When ordered Ga₀.₅Al₀.₅N (Cm, monoclinic) ((100) in-plane biaxial strain of +0.75%) is calculated with GGA-PBEsol, the calculated lowest direct band-gap energy E_dir is 2.791 eV.

We ran GW (G0W0@r2SCAN) on arsenic(II) sulfide (AsS) (C2/c, monoclinic) and found that its calculated lowest direct band-gap energy E_dir is 2.515 eV.

When Cd2 O6 Sn3 Zn1 (P4mm, tetragonal) is calculated with HSE06, the calculated lowest direct band-gap energy E_dir is 1.642 eV.

We ran B1WC on Ba1 Ge2 Te3 (P3̄m1, trigonal) and found that its calculated lowest direct band-gap energy E_dir is 1.687 eV.

We ran HSE06+D3 on dimorphite (tetraarsenic trisulfide) (Pnma, orthorhombic) (under 1.5 GPa) and found that its calculated lowest direct band-gap energy E_dir is 2.578 eV.

When C₃H₅N₃O₄ (Cc, monoclinic) (under 3 GPa) is calculated with HSE06+D3(BJ), the calculated lowest direct band-gap energy E_dir is 5.035 eV.

We ran GW (G0W0@r2SCAN) on Mo3Se4Te2 (P3m1) (at 2 GPa) and found that its calculated lowest direct band-gap energy E_dir is 1.255 eV.

We ran r2SCANh on ordered Mg₀.₂₅Cd₀.₇₅Se₀.₅Te₀.₅ (P3m1, trigonal) and found that its calculated lowest direct band-gap energy E_dir is 1.492 eV.

We ran HSE06 on In3GaGe4O14 (R-3m) and found that its calculated lowest direct band-gap energy E_dir is 3.081 eV.

We ran TPSS on ordered Hg₀.₂₅Cd₀.₇₅S₀.₈₇₅Se₀.₁₂₅ (P3m1, trigonal) and found that its calculated lowest direct band-gap energy E_dir is 0.518 eV.

We ran HSE06 on Mg1 O6 Sc2 Sn1 (R3, rhombohedral) and found that its calculated lowest direct band-gap energy E_dir is 5.482 eV.

When Cu1 Nb1 O3 (P2₁/c, monoclinic) ((100) in-plane biaxial strain of -0.8%) is calculated with HSE06, the calculated lowest direct band-gap energy E_dir is 2.023 eV and the median optical transition energy is 6.009 eV. In experiments on unstrained Cu1 Nb1 O3 (C2/m), the smallest direct gap is 2.09 eV (powder, diffuse reflectance).

We ran evGW0@r2SCAN on ordered CdS₀.₂₅Se₀.₇₅ (Pmm2, orthorhombic) and found that its calculated lowest direct band-gap energy E_dir is 1.637 eV.

We ran HSE06+D3 on γ-gallium monoselenide (R3m, rhombohedral) and found that its calculated lowest direct band-gap energy E_dir is 1.891 eV. Experiment gives it a band gap of 2.0 eV.

When Al2 Ga1 In3 Sb6 (C222, orthorhombic) is calculated with r²SCAN, the calculated lowest direct band-gap energy E_dir is 0.602 eV.

We ran PBE0 on rock-salt YN (Fm-3m) (-1% uniaxial strain along [001]) and found that its calculated lowest direct band-gap energy E_dir is 2.178 eV. When unstrained YN (Fm-3m) is measured, the smallest direct gap is 1.45 eV (powder, optical absorption edge).